First-principles data

r2SCAN+rVV10 gives a 2D sheet of GeBiSbS4 (remark: doubtful) an electron affinity χ of 4.9 eV.
When unstrained TaSrNO2 (tetragonal perovskite, I4/mcm) is measured, the band gap is 2.1 eV (powder, diffuse reflectance). PBEsol predicts that perovskite TaSrNO2 (space group I4/mcm) (under biaxial strain of +4.5% in the (100) plane) has a theoretical minimum direct band gap of 0.898 eV.
PET-OMat-S (machine-learned potential) predicts that CrY2CaO6 (space group R-3) (under 12 GPa) has a mean atomic volume of 12 Å³/atom.
r2SCAN+rVV10 gives ordered Sn0.125Ge0.875S (space group Cm) a CBM effective mass of 0.29 m_e.
In experiments on GeSe (orthorhombic, Pnma), the band gap is 1.1 eV (indirect). r2SCAN+rVV10 gives rhombohedral GeSe (space group R3m) a theoretical bandgap of 0.5 eV.
PBE+D3(BJ) predicts that Bi2SSeTe (space group R3m) (R3m ordering, 100% unlike pairs) has a theoretical bandgap of 0.2 eV.
PBEsol gives Hf2N (space group P42/mnm) (+2.4% biaxial strain in the (001) plane) a strain perpendicular to the (001) plane of -1.140 %.
PBE+U predicts that GaNiLi2F7 (space group Ima2) has a lattice constant a of 10.52 angstrom, a cell parameter along the b axis of 6.784 angstrom and a lattice parameter c of 7.457 angstrom.
PBE0@PBE gives LuF3 (space group P-3m1) (+1.5% shear, axes [1-100] and [11-20]) a theoretical minimum direct band gap of 11.03 eV.
PET-OMAD-S+D3(BJ) (machine-learned potential) gives ordered In0.25Ga0.75Te (space group P3m1) a bulk modulus of 34 GPa.
r2SCAN gives La4MnOS6 (space group P63mc) (remark: not the ground state) a largest local magnetic moment (spin contribution) of 4.270 μB.
rigid-ion Morse (force field) gives B4 MgO (under biaxial strain of +2.25% in the (0001) plane) (remark: doubtful: it relaxed to a cell whose proportions differ from the given one's by over 8%) an elastic strain energy of -16.86 meV per atom and a direction-averaged in-plane stress σ_ip (positive for tension) of -10.96 GPa.
PBE gives GaFe2Mg2Ca (space group P2_1/m) a mean atomic volume of 19 Å³/atom.
PBE predicts that In2AlP2As (space group P3m1) (remark: doubtful) has a relative permittivity ε_r (electronic contribution, averaged over directions) of 11.15.
PET-OMAD-S (machine-learned potential) gives ordered In0.5Ga0.5 (space group I-4m2) a mean atomic volume of 23 Å³/atom.
LDA gives Ge2Bi2Te5 (space group R3m) (under biaxial strain of +0.75% in the (0001) plane) a mean atomic volume of 31 Å³/atom.